{"compound": "Cd2TaN3", "space_group": "No. 36", "method": "r²SCAN", "G [GPa]": 41, "E [GPa]": 110}
{"compound": "ordered Cu3Te1.5S0.5", "space_group": "No. 161", "method": "r2SCAN+rVV10", "G [GPa]": 30, "E [GPa]": 80}
{"compound": "CsAgCdS2", "space_group": "No. 66", "method": "r2SCAN+rVV10", "G [GPa]": 12, "E [GPa]": 30}
{"compound": "Cs2Ba4Ag2Au21", "space_group": "No. 166", "method": "r2SCAN+rVV10", "G [GPa]": 14, "E [GPa]": 39}
{"compound": "ReO2(AsO4)", "space_group": "No. 2", "method": "r2SCAN+rVV10", "G [GPa]": 29, "E [GPa]": 68}
{"compound": "Cs2CaLa2Ti4O13", "space_group": "No. 36", "method": "r²SCAN", "G [GPa]": 46, "E [GPa]": 112}
{"compound": "PbHf6Ta2Sb4S24", "space_group": "No. 162", "method": "r²SCAN", "G [GPa]": 16, "E [GPa]": 40}
{"compound": "Ta6Au3N2", "space_group": "P-31m", "method": "r²SCAN", "G [GPa]": 58, "E [GPa]": 159}
{"compound": "GeIr2O6", "space_group": "No. 113", "method": "r²SCAN", "G [GPa]": 121, "E [GPa]": 316}
{"compound": "AgRhP2O7", "space_group": "No. 14", "method": "r2SCAN+D4", "G [GPa]": 47, "E [GPa]": 116}
{"compound": "alpha-yttrium disilicate", "method": "PBEsol", "G [GPa]": 52, "E [GPa]": 135, "experimental value": "Y2Si2O7 (C2/m): shear modulus = 65 GPa; Y2Si2O7 (beta (type C), C2/m): Young's modulus = 188 GPa (ceramic, 300 K, nanoindentation)"}
{"compound": "Y2Ti(AsF6)4F6", "space_group": "No. 2", "method": "r²SCAN", "G [GPa]": 11, "E [GPa]": 27}
{"compound": "ScHf4Ti4N11", "space_group": "P-1", "method": "r²SCAN", "G [GPa]": 146, "E [GPa]": 356}
{"compound": "Ni4Sn3", "space_group": "Pm", "method": "r²SCAN", "G [GPa]": 68, "E [GPa]": 176}
{"compound": "In4GeTe3S", "space_group": "No. 205", "method": "r2SCAN+rVV10", "G [GPa]": 21, "E [GPa]": 52}
{"compound": "Ge2VO6", "space_group": "No. 136", "method": "r2SCAN+U", "G [GPa]": 149, "E [GPa]": 374}
{"compound": "K2SnS3", "space_group": "P-1", "method": "r2SCAN+rVV10", "G [GPa]": 9, "E [GPa]": 24}
{"compound": "Ca5V3O13", "space_group": "No. 147", "method": "r2SCAN+U", "G [GPa]": 26, "E [GPa]": 69}
{"compound": "Y2CBr2", "space_group": "No. 164", "method": "r2SCAN+D4", "G [GPa]": 21, "E [GPa]": 53}
{"compound": "E-phase TiNiSi", "method": "r²SCAN", "G [GPa]": 115, "E [GPa]": 286}
{"compound": "Y3Ni4Sn13", "space_group": "Pm-3n", "method": "r2SCAN+U", "G [GPa]": 31, "E [GPa]": 82}
{"compound": "xenotime-type gadolinium arsenate", "method": "r²SCAN", "G [GPa]": 54, "E [GPa]": 142}
{"compound": "Re2B3", "space_group": "No. 164", "method": "PBEsol", "G [GPa]": 271, "E [GPa]": 650}
{"compound": "Bi8Se9", "space_group": "R-3m", "method": "r2SCAN+rVV10", "G [GPa]": 20, "E [GPa]": 50}
{"compound": "Ta2S", "space_group": "No. 129", "method": "r2SCAN+rVV10", "G [GPa]": 71, "E [GPa]": 174}
{"compound": "Ni2O3", "space_group": "R-3c", "method": "r²SCAN", "G [GPa]": 86, "E [GPa]": 229}
{"compound": "Ni7PdAl2", "space_group": "No. 83", "method": "r²SCAN", "G [GPa]": 90, "E [GPa]": 234}
{"compound": "CaYGe2", "space_group": "No. 63", "method": "r²SCAN", "G [GPa]": 24, "E [GPa]": 63}
{"compound": "La4FeGa3O12", "space_group": "No. 2", "method": "r²SCAN", "G [GPa]": 87, "E [GPa]": 225}
{"compound": "sodium tellurite (Na2TeO3)", "space_group": "No. 14", "method": "r2SCAN+rVV10", "G [GPa]": 29, "E [GPa]": 71}
{"compound": "SrPbAlTaO6", "space_group": "No. 216", "method": "r²SCAN", "G [GPa]": 109, "E [GPa]": 275}
{"compound": "ScRhV2O8", "space_group": "No. 12", "method": "r2SCAN+U", "G [GPa]": 51, "E [GPa]": 129}